Calculated properties

Measurements on unstrained BN (hexagonal, AA' stacking, P63/mmc) find a highest zone-centre phonon of 1366 cm⁻¹ (Raman spectroscopy). At the rev-vdW-DF2 level, hexagonal BN in No. 187 (biaxially strained by +2% in the (0001) plane) (remark: without LO-TO splitting) shows a highest optical phonon frequency at Γ of 1238 1/cm. At the PBE+D3(BJ) level, orthorhombic TiZnO2Cl2 in No. 25 (remark: without LO-TO splitting) shows a highest optical phonon frequency at Γ of 535 1/cm. Measurements on WSi2 (I4/mmm) find a highest zone-centre phonon of 450 cm⁻¹ (film, Raman scattering). According to PET-OMAD-S (machine-learned potential), tetragonal WSi2 in No. 139 (remark: without LO-TO splitting) has a highest optical phonon frequency at Γ of 425 1/cm. At the PET-OMAD-S (machine-learned potential) level, orthorhombic intermetallic AuAgGa4 in No. 31 (remark: doubtful: it relaxed to a cell whose proportions differ from the given one's by over 8%; without LO-TO splitting) shows a highest optical phonon frequency at Γ of 210 1/cm. According to SevenNet-l3i5+D3(BJ) (machine-learned potential), monoclinic ordered Cs0.5Na0.5HO in No. 6 (remark: without LO-TO splitting) has a highest optical phonon frequency at Γ of 3723 1/cm. At the LAK level, tetragonal ordered Sc0.5Al0.5N in No. 123 (remark: without LO-TO splitting) shows a highest optical phonon frequency at Γ of 666 1/cm. According to PBE, hexagonal intermetallic TaCu in No. 187 (remark: without LO-TO splitting) has a highest optical phonon frequency at Γ of 214 1/cm. At the RPBE level, rock salt LaP in No. 225 (ε_biax = +2.4% in the (001) plane, all other strains zero) (remark: without LO-TO splitting) shows a highest optical phonon frequency at Γ of 165 1/cm.